DFT results

Compound & Space group & Case & Theory & Result & experiment \\
\hline
Y₂RhSi₂ & No. 12 & - & r2SCAN & density 5.70 g/cm³; energy above competing phases -4 meV/atom; cohesive energy 5.64 eV/atom; states at Fermi level 0.40 per eV per atom & - \\
α-CaAlF5 & C2/c & - & HSE06 & computed band gap 9.71 eV & - \\
O1-nickel(IV) oxide & - & - & r²SCAN+U & magnetic moment 0.00 μB/atom & - \\
aluminium diboride & No. 191 & - & r2SCAN & contrast of the reflectance between polarisations at 250 nm 39 points & - \\
PbY₂Si₂Se₈ & No. 9 & - & at 0 K, r²SCAN+rVV10 & largest clamped Pockels coefficient r 3.85 pm/V; clamped n³r in the best direction 75.5 pm/V; largest clamped n³r over the permittivity along the field 4.63 pm/V & - \\
Fe₂Pt₃Al & No. 65 & (010) surface & r2SCAN & surface energy 1.98 J/m2 & - \\
Mo₃Os₂C & No. 213 & (111) surface & r2SCAN & surface energy 3.07 J/m2 & - \\
Cu₂MgSiTe₄ & No. 121 & - & HSE06 & computed least direct gap 1.65 eV & - \\
full-Heusler Co₂FeGe & - & - & revTPSS & density 9.03 g/cm³; states at Fermi level 0.53 per eV per atom & - \\
Na₂AlRhO₄ & No. 12 & - & r2SCAN & formation energy -2.07 eV/atom & - \\
Cd4ZnTe5 & I-4 & - & HSE06 & computed band gap 1.62 eV & Cd4ZnTe5 (alloy, F-43m): band gap = 1.57 eV (300 K, optical transmission cut-on) \\
cubic BAs & F-43m & - & r2SCAN & electronic permittivity by r2SCAN 9.32 & - \\
tribarium tungstate & No. 225 & - & HSEsol & magnetic moment 0.00 μB/atom & - \\
PaVO₅ & No. 57 & (100) surface & r²SCAN+rVV10 & surface energy 1.00 J/m2 & - \\
LiMnVO₄ & No. 91 & - & r²SCAN+U & bulk modulus 112 GPa & - \\
Hf₂NbC₃ & No. 71 & spin-orbit: if heavy & the Boltzmann equation for a metal (on r²SCAN's electron-phonon coupling, with PBEsol's spin-orbit correction) & phonon-limited resistivity at 300 K 21.40 μΩ cm; phonon-limited resistivity at 300 K along the best direction in r2SCAN, with any correction for spin-orbit coupling 20.15 μΩ cm; ratio of the highest to the lowest resistivity by direction in r2SCAN, with any correction for spin-orbit coupling 1.19; mean free path of electrons at 300 K in r2SCAN, with any correction for spin-orbit coupling 6.3 nm; Drude lifetime of the electrons at 300 K in r2SCAN, with any correction for spin-orbit coupling 8.0 fs; resistivity at 300 K of a square wire 8 nm wide in r2SCAN, with any correction for spin-orbit coupling 27.6 μΩ cm & - \\
CdSb₄O₉ & No. 13 & temperature: 300 & Boltzmann equation in PET-MAD, on a structure that the potential relaxed and DFT didn't & share of the lattice thermal conductivity that is tunnelling between modes at 300 K by the Boltzmann equation in a learned potential 13.63 %; share of the heat-carrying phonons' scattering that is by four-phonon collisions at 300 K by the Boltzmann equation in a learned potential 4.9 %; free path beyond which half of the heat is carried at 300 K by the Boltzmann equation in a learned potential 34.8 nm; lattice thermal conductivity along a at 300 K by the Boltzmann equation in a learned potential 2.11 W/(m K); lattice thermal conductivity along b at 300 K by the Boltzmann equation in a learned potential 2.71 W/(m K); lattice thermal conductivity along c at 300 K by the Boltzmann equation in a learned potential 3.11 W/(m K) & - \\
SrMgCr(PO₄)₂ & No. 2 & - & r2SCAN & magnetic moment 0.00 μB/atom & - \\
IrSbTe & No. 198 & - & AMSET without the carriers' screening of phonons (r²SCAN's bands fitted to HSE06's, with spin-orbit coupling) & mobility of electrons at 600 K by AMSET 38 cm²/(V s); peak power factor with electrons at 600 K by AMSET 26.4 μW/(cm K²); Seebeck coefficient with 10¹⁹ electrons per cm³ at 600 K by AMSET -379 μV/K; peak figure of merit with electrons at 600 K for an assumed lattice 0.73; mobility of electrons at 600 K by AMSET along the second-best axis 38 cm²/(V s); rate at which polar phonons scatter electrons in the pure crystal at 600 K 47.3 per ps & - \\
moissanite-6H (carborundum) & - & - & HSE06 & computed least direct gap 4.13 eV; density 3.24 g/cm³; energy above competing phases -276 meV/atom & density = 3.2 g/cm³ (α (6H)); SiC (3C, F-43m): smallest direct gap = 6.0 eV (298 K) \\
PbGd₂Se₄ & No. 10 & - & r2SCAN & shear modulus 27 GPa; Young's modulus 68 GPa & - \\
FeB2 & Pnma & - & perturbation theory (r²SCAN) & electronic permittivity, as AMSET was given it 30.4 & - \\
Y₂Rh₃Sn₅ & No. 36 & - & PBEsol & resistivity at 300 K of a square wire 8 nm wide 24.5 μΩ cm & - \\
Ce₆GaS₁₂ & No. 148 & - & r²SCAN+rVV10 & formation energy -1.98 eV/atom & - \\